Calculated properties

We ran PBEsol on GaN (wurtzite), Zn content 16.7% and Hf content 16.7% of cation sites ((0001) film, in-plane biaxial strain -2%, a single quasi-random Ga32Zn8Hf8N48 configuration) (remark: not checked against measurements) and found that its a-axis lattice parameter is 3.195 Å and its c is 5.307 Å.
When cubic Ru (ruthenium) in Fm-3m, no. 225 is calculated with PBEsol, the a-axis length is 3.769 Å.
We ran r²SCAN+rVV10 on ZrO2 (Pca2₁) doped with Ti at 6.25% of the cation sublattice ((001) film, in-plane biaxial strain +1%, a single quasi-random Zr30Ti2O64 configuration) (remark: not checked against measurements) and found that its a-axis lattice parameter is 5.317 Å, its unit-cell parameter b is 5.091 Å and its c is 5.044 Å.
We ran r2SCAN on zinc blende Al0.67Sc0.33N with B on 2.08% of the cation sites (stress-free, one quasi-random Al31Sc16BN48 cell) (remark: not checked against measurements) and found that its a-axis lattice parameter is 4.522 Å.
We ran LDA on the 8-formula-unit BaTiO3 perovskite supercell with 6 Sn substituted for Ti (single SQS realization in space group P4mm, no external stress, a ≤ b ≤ c in the pseudocubic frame) (remark: not checked against measurements) and found that its cell length a is 4.043 Å, its b lattice parameter is 4.043 Å, its lattice constant c is 4.076 Å, its V per formula unit is 66.61 Å³ and its average M–X–M angle between connected octahedra is 178.3 °.
When TiO2 crystallized in the anatase phase (film orientation: (101), biaxial strain: +0.5%, space group: C2/m, axes: ideal anatase cell) is calculated with LDA (remark: not checked against measurements), the cell length a is 3.731 Å, the b lattice parameter is 3.761 Å, the lattice constant c is 9.493 Å, the V per formula unit is 33.30 Å³ and the maximum lattice angle deviation from 90° is 0.4 °.
When purple plague (AuAl2) in Fm-3m, no. 225 is calculated with PBEsol, the a-axis length is 6.0027 Å. Measurements on it find a = 5.996 Å (287 K, specimen composition Al1.95Au, X-ray diffraction).
When CuAl2 in I4/mcm is calculated with r2SCAN, the a-axis length is 5.994 Å and the lattice constant c is 4.793 Å. Measurements on it find a = 6.063, c = 4.872 Å (CuAl2 type (tI12)).
We ran r2SCAN on La-substituted wurtzite GaN (16.7% cation-site substitution) ((0001) film, in-plane biaxial strain +1%, a single quasi-random Ga40La8N48 configuration) (remark: not checked against measurements) and found that its a-axis lattice parameter is 3.355 Å and its c is 5.306 Å.
When the polar Pca2₁ phase of ZrO2 with 6.25 cat.% In and 6.25 cat.% Nb (0 GPa, Zr28In2Nb2O64 quasirandom supercell, single configuration) is calculated with r²SCAN+rVV10 (remark: not checked against measurements), the a-axis lattice parameter is 5.270 Å, the unit-cell parameter b is 5.052 Å and the c is 5.080 Å.
When Ga-substituted wurtzite Al0.75Sc0.25N (16.7% cation-site substitution) ((0001) film, in-plane biaxial strain -1%, a single quasi-random Al28Sc12Ga8N48 configuration) is calculated with r²SCAN+rVV10 (remark: not checked against measurements), the a-axis lattice parameter is 3.195 Å and the c is 5.100 Å.
We ran LDA on polar Pca2₁ ZrO2 containing Mg on 3.12% of cation sites together with compensating O-site vacancies on 1.56% of O sites ((001) film, in-plane biaxial strain 0%, a single quasi-random Zr31MgO63 configuration) (remark: not checked against measurements) and found that its a-axis lattice parameter is 5.203 Å, its unit-cell parameter b is 5.014 Å and its c is 5.042 Å.
When cubic La3Pt3Bi4 in I-43d, no. 220 is calculated with r2SCAN (remark: without dispersion, so weakly bound layers or chains may lie too far apart), the a-axis length is 10.230 Å.
When NaCl-type MgO with 4 Be substituted for Mg per 16 formula units (one quasi-random cell, (001) film clamped to the lattice of TiN, space group P1, pseudocubic axes a ≤ b) is calculated with r²SCAN+rVV10 (remark: not checked against measurements), the cell length a is 4.210 Å, the b lattice parameter is 4.219 Å, the lattice constant c is 4.131 Å, the V per formula unit is 18.33 Å³ and the maximum lattice angle deviation from 90° is 1.5 °.
We ran PBEsol on hexagonal SrPt3Al2 in P6/mmm, no. 191 (remark: the lattice has imaginary phonons at 295 K in one or more functionals) and found that its a-axis length is 5.6411 Å and its lattice constant c is 3.9106 Å. Measurements on it find a = 5.663, c = 3.894 Å (293 K, diffraction).
When the polar o-phase of Hf0.5Zr0.5O2 (Pca2₁) ((001) film, in-plane biaxial strain +2%, a single quasi-random Hf16Zr16O64 configuration) is calculated with PBEsol (remark: not checked against measurements), the a-axis lattice parameter is 5.347 Å, the unit-cell parameter b is 5.135 Å and the c is 4.996 Å.
When Pb in Fm-3m is calculated with PBEsol (remark: the lattice has imaginary phonons at 295 K in one or more functionals), the a-axis length is 4.9341 Å. In experiments on Pb (Fm-3m), a = 4.949 Å (293 K).
We ran LDA on GaN (wurtzite), Be content 25% and Si content 25% of cation sites (0 GPa, Ga24Be12Si12N48 quasirandom supercell, single configuration) (remark: not checked against measurements) and found that its a-axis lattice parameter is 3.011 Å and its c is 4.902 Å.
We ran r²SCAN+rVV10 on h-BN-like Al0.67Sc0.33N with 16.7% B substitution on the cation sublattice, layers constrained to be planar (in-plane cell vectors of the wurtzite phase's (0001) plane scaled by +3% biaxial strain, one special quasi-random Al24Sc16B8N48 cell) (remark: not checked against measurements) and found that its a-axis lattice parameter is 3.315 Å and its c is 4.603 Å.
When polar Pca2₁ Hf0.5Zr0.5O2 containing Y on 18.8% of cation sites together with compensating O-site vacancies on 4.69% of O sites (0 GPa, Hf13Zr13Y6O61 quasirandom supercell, single configuration) is calculated with LDA (remark: the polar phase is strongly distorted; a more distorted form of the stress-free polar phase is lower), the a-axis lattice parameter is 5.179 Å, the unit-cell parameter b is 5.077 Å and the c is 5.077 Å.
When the polar o-phase of ZrO2 (Pca2₁) ((111) layer biaxially strained by +3%) is calculated with PBEsol (remark: not checked against measurements), the a-axis lattice parameter is 5.327 Å, the unit-cell parameter b is 5.114 Å and the c is 5.116 Å.
We ran LDA on layered hexagonal Al0.67Sc0.33N (layers constrained to be planar) doped with 12.5% Ca on the cation sublattice and charge-compensated by 4.17% vacancies on the N sublattice (0 GPa, Al26Sc16Ca6N46 quasirandom supercell, single configuration) (remark: not checked against measurements) and found that its a-axis lattice parameter is 3.479 Å and its c is 4.347 Å.
We ran PBEsol on polar orthorhombic (Pca21) Hf0.5Zr0.5O2 with Cd on 9.38% of the cation sites and compensating vacancies on 4.69% of the O sites (stress-free, one quasi-random Zr15Hf14Cd3O61 cell) (remark: not checked against measurements; the polar phase is strongly distorted; a more distorted form of the stress-free polar phase is lower) and found that its a-axis lattice parameter is 5.213 Å, its unit-cell parameter b is 5.080 Å and its c is 5.101 Å.
We ran r2SCAN on sphalerite-type AlN with Si occupying 6.25% of the cation sublattice and compensating vacancies occupying 2.08% of it (0 GPa, Al44Si3N48 quasirandom supercell, single configuration) (remark: not checked against measurements) and found that its a-axis lattice parameter is 4.359 Å.
We ran r2SCAN on h-BN-like Al0.83Sc0.17N with 12.5% In substitution on the cation sublattice, layers constrained to be planar (0 GPa, Al34Sc8In6N48 quasirandom supercell, single configuration) (remark: not checked against measurements) and found that its a-axis lattice parameter is 3.416 Å and its c is 4.341 Å.
We ran PBEsol on cubic GaAs (gallium arsenide) in F-43m, no. 216 (P = 4 GPa, hydrostatic and constant) and found that its a-axis length is 5.566 Å. When GaAs (F-43m) at ambient pressure is measured, a = 5.6 Å.
We ran HSE06 on Y-substituted polar orthorhombic ZrO2 with Y on 6.25% of cation sites, having compensating vacancies on 1.56% and uncompensated vacancies on 1.56% of its O sites (0 GPa, Zr30Y2O62 quasirandom supercell, single configuration) (remark: not checked against measurements) and found that its a-axis lattice parameter is 5.272 Å, its unit-cell parameter b is 5.070 Å and its c is 5.105 Å.
When polar orthorhombic (Pca21) ZrO2 with Ta on 6.25% of the cation sites and N on 3.12% of the anion sites (stress-free, one quasi-random Zr30Ta2O62N2 cell) is calculated with r²SCAN+rVV10 (remark: not checked against measurements), the a-axis lattice parameter is 5.266 Å, the unit-cell parameter b is 5.050 Å and the c is 5.079 Å.
We ran LDA on the polar Pca2₁ phase of HfO2 with 6.25 cat.% Sc and 6.25 cat.% Ta (0 GPa, Hf28Sc2Ta2O64 quasirandom supercell, single configuration) (remark: not checked against measurements) and found that its a-axis lattice parameter is 5.173 Å, its unit-cell parameter b is 4.965 Å and its c is 4.988 Å.
When anatase TiO2 with 1 N for O and 1 F for O in 16 formula units (lowest arrangement found, stress-free, space group Pmm2, the ideal anatase cell's axes a ≤ b) is calculated with LDA (remark: not checked against measurements), the cell length a is 3.743 Å, the b lattice parameter is 3.759 Å, the lattice constant c is 9.459 Å and the V per formula unit is 33.27 Å³.
When CaTiO3 perovskite with 2 N on O sites and 1 oxygen vacancy per 8 f.u. (zero-stress geometry in P1, lowest-energy atomic arrangement found, axes chosen so that apc ≤ bpc ≤ cpc) is calculated with r²SCAN+rVV10 (remark: not checked against measurements), the cell length a is 3.816 Å, the b lattice parameter is 3.819 Å, the lattice constant c is 3.830 Å, the V per formula unit is 55.82 Å³, the average M–X–M angle between connected octahedra is 154.6 ° and the maximum lattice angle deviation from 90° is 0.6 °.
When AlN (wurtzite), Zn content 16.7% and V content 8.33% of cation sites (0 GPa, Al36Zn8V4N48 quasirandom supercell, single configuration) is calculated with r²SCAN+rVV10 (remark: not checked against measurements), the a-axis lattice parameter is 3.134 Å and the c is 5.023 Å.